Computed values

Formula; Space group; Case; experiment; Method; Calculated VBM–CBM gap [eV]
Al2NP; R3m; at 2.5 GPa; -; PBEsol+D3(BJ); 0.00
SrBiAgSe3; Cmcm; -; -; DFT (r2SCAN); 1.55
TiTaRe2Mo4; R-3m; -; -; WC; 0.00
Na3AlGa2O6; C2/m; -; -; DFT-PBEsol; 3.64
Mg3Pt2ZnGa3; P-62m; -; -; DFT-PBEsol; 0.00
Au3VSSe3; R3m; cell parameters taken from Ag3VSSe3; -; DD-r²SCANH; 1.08
GaBP2; R3m; (10-10) in-plane biaxial strain of +1%; -; mBJ; 1.10
InGa2Sb3; P63mc; -; -; hybrid DFT (HSE06); 0.25
ordered Ga0.75Al0.25N; I-42m; uniaxially strained by -4.5% along [001], zero transverse strain; Ga0.75Al0.25N (alloy, P63mc): band gap 3.95 eV (film, 106 nm, 300 K, spectroscopic ellipsometry); hybrid DFT (HSE06); 3.91
Cs2AuAs; Cmcm; -; -; hybrid DFT (HSE06); 1.46
GaAl2P2Sb; I-4m2; at 3 GPa; -; vdW-DF-cx; 0.92
Ag2AlAsS4; P1; -; -; HISS; 2.75
rock-salt baria; Fm-3m; -; band gap 4.2 eV (single crystal); MGGAC; 2.48
KLiAgVTe4; I-4; cell parameters taken from KNaLiVTe4; -; DFT (LDA); 0.00
Sn3Si2Ge; Imm2; (001) in-plane biaxial strain of -0.5%; -; PBE0-1/3; 1.84
BaPdInZn2; I4mm; -; -; rev-vdW-DF2; 0.00